Calculated properties

| Crystal | Space group | Functional | Average volume per atom [Å³ per atom] | observed |
|---|---|---|---|---|
| RhTe2 | No. 62 | r2SCAN+rVV10 | 23.8 | RhTe2 (Pa-3): volume 22.27 Å³/atom (diffraction) |
| Li3Ni2TiO6 | No. 5 | r2SCAN+U | 8.8 | - |
| PbSi2O5 | P21/c | HSE06 | 14.4 | - |
| MgGa2GeP4 | I-42m | r²SCAN | 21.1 | - |
| Mg5V4O9 | No. 162 | r²SCAN | 9.6 | - |
| Rb2UO4 | No. 139 | r2SCAN+U | 19.0 | - |
| Fe2TiSi | No. 225 | PBEsol | 11.1 | - |
| Bi12NbO20 | No. 197 | r2SCAN+rVV10 | 16.2 | - |
| Ti6TaC7 | R-3 | r²SCAN | 10.3 | - |
| KZr2TaON3 | No. 160 | PBEsol | 12.6 | - |
| Hf7Pt8AlGe8 | No. 216 | r²SCAN | 19.1 | - |
| Heusler HoPd2Sn | - | r²SCAN | 18.9 | volume 18.84 Å³/atom (diffraction) |
| Be15Al4O21 | Cm | r²SCAN | 7.4 | - |
| Ag2Hg2SiSeS4 | C2 | r²SCAN | 23.8 | - |
| Y6GeTe5 | No. 164 | r2SCAN+D4 | 28.5 | - |
| Mg2FeTa2O8 | C2/c | r2SCAN+U | 11.3 | - |
| Y20Zr9N32 | No. 155 | HSE06 | 14.3 | - |
| Ga8Ge | No. 69 | r²SCAN | 18.1 | - |
| NdAgCl4 | P4/nbm | r2SCAN+rVV10 | 25.0 | - |
| ilmenite NaSbO3 | No. 148 | rev-vdW-DF2 | 13.3 | volume 12.92 Å³/atom (diffraction) |
| Sc2Hf3ZrC3N3 | No. 156 | r²SCAN | 12.1 | - |
| Ag2HgCl4 | No. 227 | r2SCAN+rVV10 | 24.7 | - |
| Hf2N2Po | P63/mmc | r²SCAN | 17.0 | - |
| CaCu5-type ThCo5 | - | r²SCAN | 14.1 | volume 14.43 Å³/atom (diffraction) |